Simulation summary

Within GGA-PBEsol, Ga2 In2 N1 Sb3 (space group P3m1) is found to have a density of states N(E) averaged over approximately E_F ± 0.2 eV of 0.317 states/eV per atom.

Al3 As2 In1 P2 (space group R3m) (+2% isotropic strain within the (0001) plane) was studied in r2SCAN+D3(BJ)-ATM, where its mean electronic dielectric constant ε_∞ equals 8.447 and its orientationally averaged refractive index in the long-wavelength limit equals 2.906.

Sn7C (space group Pm) (+1.8% shear strain between [001] and [010]) was studied in SevenNet-l3i5 (machine-learned potential) (remark: without LO-TO splitting), where its highest phonon wavenumber at q = 0 (without LO–TO splitting) equals 387 cm^-1.

Al1 Co3 Ni2 (space group P3m1) was studied in LDA, where its density of states N(E) averaged over approximately E_F ± 0.2 eV equals 1.044 states/eV per atom, its spin polarization around the Fermi energy equals -45.54 % and its largest single-site spin moment (m_max) equals 1.710 μ_B.

Within HSE, hexagonal Gd2O3 (space group P-3m1) (-2.4% biaxial strain in the (10-10) plane) is found to have a magnetic moment of 2.8 μ_B/atom.

Al3 Ga1 N4 (space group C2/m) (8 GPa) was studied in HSE, where its calculated E_g (direct) equals 5.181 eV. Experiment gives Al3 Ga1 N4 (alloy, P63mc) a band gap of 5.2 eV (film, doped, 295 K, photoluminescence).

Ga3 Ir1 Rh2 Sc3 (space group P-62m) was studied in r²SCAN (remark: doubtful), where its density of states N(E) averaged over approximately E_F ± 0.2 eV equals 0.573 states/eV per atom.

Br6 Cs1 Hg1 La1 (space group P312) (1 GPa) was studied in LDA, where its cell volume per atom equals 35 Å³ per atom.

Within vdW-DF2, Ca1 O2 Sr1 (space group R-3m) is found to have a direction-averaged hole mass m_h (harmonic mean) of 0.889 mₑ.

Within GGA-PBEsol, As2 K1 Mg2 Rb1 (space group P4mm) is found to have a lowest optical phonon frequency at Γ (imaginary shown as negative) of 78.30 cm^-1.

Within HLE16, ScBiSbInO6 (space group R3) (at 2 GPa) is found to have a mean electronic dielectric constant ε_∞ of 4.421, an orientationally averaged refractive index in the long-wavelength limit of 2.103 and a double refraction (n_e − n_o) of -0.109.

Ag2 Ga2 S3 Te1 (space group C2) (+0.75% isotropic strain within the (010) plane) was studied in r²SCAN, where its cell volume per atom equals 24 Å³ per atom.

C1 Ge7 (space group Amm2) (+1.6% isotropic strain within the (001) plane) was studied in LDA, where its cell volume per atom equals 19 Å³ per atom.

Within HSE12, Bi1 Sb1 Se1 Te2 (space group P2/m) (-0.75% [010] uniaxial strain) is found to have a calculated E_g of 0.7 eV.

Cd2Zn3S2Te3 (space group R3m) (+1.6% biaxial strain in the (0001) plane) was studied in HSE, where its calculated E_g (direct) equals 1.056 eV, its elastic strain energy equals 4.067 meV/atom and its mean in-plane stress σ_∥ (positive = tensile) equals 1.447 GPa.

InGaAl2N4 (space group P-42m) was studied in GGA-PBEsol, where its cell volume per atom equals 12 Å³ per atom.

Within rVV10, BrF5 (space group Cmc21) (at 3 GPa) is found to have a lowest optical phonon frequency at Γ (imaginary shown as negative) of -60.38 cm^-1.

Fe3Si (space group Fm-3m) (-2.4% uniaxial strain along [001]) was studied in LDA, where its magnetic moment equals 1.0 μ_B/atom. In experiments on unstrained Fe3Si (D0_3, Fm-3m), the saturation moment per atom is 1.27 μB (6.5 K, bulk, prepared at 800 C).

In1 N1 Y2 Zr1 (space group P4/mmm) was studied in GGA-PBEsol, where its enthalpy of formation equals -1.0 eV atom⁻¹.

Within GGA-PBEsol, Rb2 S1 Sb2 Te3 (space group P1) is found to have a K_0 of 12 GPa.

Cd1 Se1 Te2 Zn2 (space group P2) (-1.2% [010] uniaxial strain) was studied in PET-OMAD-S (machine-learned potential), where its lowest optical phonon frequency at Γ (imaginary shown as negative) equals 27.09 cm^-1.

Al2 As3 Ga2 P1 (space group P3m1) was studied in LAK (remark: doubtful: it includes the strain energy of another functional's geometry), where its enthalpy of formation equals -0.6 eV atom⁻¹.

Within vdW-DF2, Cl6 Hg1 K1 Na1 Pb1 (space group R3) is found to have a cell volume per atom of 31 Å³ per atom.

LaNbO4 (lanthanum orthoniobate) (space group I4_1/a) (+3% [001] uniaxial strain) was studied in PET-OMat-S (machine-learned potential), where its cell volume per atom equals 15 Å³ per atom. Experiment gives unstrained LaNbO4 (C2/c) a volume of 13.95 Å³/atom (diffraction).

Within HSE, B2 Ge1 P2 Si3 (space group C2) is found to have a highest Γ-point phonon frequency of the simulation cell of 775.7 cm^-1 and a BSi2P–BGe2P mixing energy (I-42d endmembers as reference) of 1.680 meV/atom.

Cs1 K1 S1 Sb2 Se3 (space group P1) was studied in HSE, where its D_calc equals 3.739 g/cm3, its average nearest-neighbour interatomic distance equals 2.744 Å, its unit cell dimension a equals 7.046 Å, its cell parameter along the b axis equals 7.055 Å, its lattice parameter c equals 7.150 Å and its mean bond length at the K site for 6-fold coordination equals 3.539 Å.

Within r²SCAN, Au3 S1 Se3 V1 (space group R3m) is found to have an effective mass of electrons of 1.70 mₑ.

Within RPA@PBEsol, Mn1 O1 Sc2 (space group R3m) (remark: doubtful: it includes the strain energy of another functional's geometry) is found to have an enthalpy of formation of -1.5 eV atom⁻¹.

Within PET-MAD-S 1.6 (machine-learned potential), Te6 Ti1 Zr1 (space group Pm) (remark: doubtful: it includes the strain energy of another functional's geometry) is found to have an enthalpy of formation of -0.7 eV atom⁻¹.

33R-carborundum (-1.5% isotropic strain within the (0001) plane) was studied in GGA-PBEsol, where its elastic strain energy equals 8.955 meV/atom and its mean in-plane stress σ_∥ (positive = tensile) equals -9.519 GPa.

Within PET-OMat-S (machine-learned potential), MgSnO3 (magnesium metastannate) (space group R32) is found to have a lowest optical phonon frequency at Γ (imaginary shown as negative) of 187.3 cm^-1, a κ_l,avg (300 K) of 9.796 W/mK, a lattice thermal conductivity perpendicular to the c axis at room temperature of 9.506 W/mK, a lattice thermal conductivity in the c direction at room temperature of 10.38 W/mK and a lattice thermal conductivity (κ_xx + κ_yy + κ_zz)/3 at room temperature with one isotope per element of 10.00 W/mK. Experiment gives MgSnO3 (phase not stated) a thermal conductivity of 0.0808 W/(cm K) (321.7 K, bulk density 5.18 g/cm3, water absorption 0.26%) and a thermal conductivity of 0.0761 W/(cm K) (317.3 K, bulk density 5.18 g/cm3, water absorption 0.26%).

Within PBEsol+D3, GaAs (gallium monoarsenide) (remark: without LO-TO splitting) is found to have a highest phonon wavenumber at q = 0 (without LO–TO splitting) of 273 cm^-1. When it is measured, the highest zone-centre phonon is 269.1 cm⁻¹ (polycrystal, 295 K, micro-Raman).